First-principles data

* B1 zirconium(III) nitride, (110) surface plane, 9.8 Å film: GGA-PBE E_vac − EF 2.77 eV; vs measured: ZrN (Fm-3m): work function = 3.9 eV
* gold diantimonide (Pa-3), (001) surface plane, 10.0 Å film: PBE+D4 E_vac − EF 4.24 eV
* W2NbTaO8 (Cmmm), (010) surface plane, 3.5 Å film: GGA-PBE E_vac − EF 4.72 eV
* CrB-type strontium monosilicide (Cmcm), (100) surface plane, 9.6 Å film: GGA-PBE E_vac − EF 3.23 eV
* GeSb2SeTe3, chlorine incorporated on the selenium sublattice (Cl_Se) in a sheet, 1 in 4: GGA-PBEsol (remark: doubtful) E_vac − EF 4.96 eV
* platinum digermanide (Pnnm), (010) surface plane, 9.4 Å film: GGA-PBE E_vac − EF 4.57 eV
* WNbB2 (Amm2), (010) surface plane, 4.8 Å film: LDA E_vac − EF 4.57 eV
* FeB-type lanthanum monosilicide (Pnma), (010) surface plane, 5.9 Å film: PBE+D4 E_vac − EF 3.03 eV
* hafnium nitride bromide, neutral vacancy on the hafnium sublattice (V_Hf) in a sheet, 24-atom cell: PW91 (remark: doubtful) E_vac − EF 6.57 eV
* Bi3Se4 (R-3m), sheet, 2 layers: r2SCAN+D4 E_vac − EF 4.60 eV
* hafnium silicon telluride (P4/nmm), (100) surface plane, 7.3 Å film: RPBE E_vac − EF 4.12 eV
* TaSiC2 (R3m), (11-20) surface, 4.8 Å film: rev-vdW-DF2 E_vac − EF 4.68 eV
* RuMo (P-6m2), (11-20) surface plane, 9.6 Å film: revPBE E_vac − EF 4.19 eV
* fcc copper, (001) surface plane, 10.7 Å film: r²SCAN E_vac − EF 4.48 eV; vs measured: work function = 4.6 eV (single crystal, (001) face)
* CoPtSi2, (010) film, about 12 Å thick (on the ordered crystal's own axes), with Ir for the outermost Pt: GGA-PBEsol E_vac − EF 4.96 eV
* orthorhombic palladium diselenide (Pbca), (100) surface plane, 15.8 Å film: r²SCAN E_vac − EF 5.03 eV; vs measured: PdSe2 (puckered pentagonal layered, Pbca): work function = 4.88 eV (film, 20 layers, Kelvin probe force microscopy)